| Formula | Space group | System | Theory | Result | measured |
|---|---|---|---|---|---|
| ordered Na0.5Li0.5NbO3 | R3 | Pb-for-Li substitution, substitution level 1/4 | MACE-MPA-0+D3(BJ) (machine-learned potential) | substitution energy 2.07 eV | - |
| TiSSe | P3m1 | 2D slab, 3 layers thick | LDA | density of states within about 0.2 eV of the Fermi level 0.255 states/eV per atom | - |
| rock-salt niobium(IV) carbide | Fm-3m | - | r²SCAN | volume 11.3 Å³/atom | volume 11.16 Å³/atom (diffraction) |
| NbMoN2 | P-6m2 | (11-20)-oriented surface, 8.8 Å slab | PBEsol | calculated band gap 0.00 eV | - |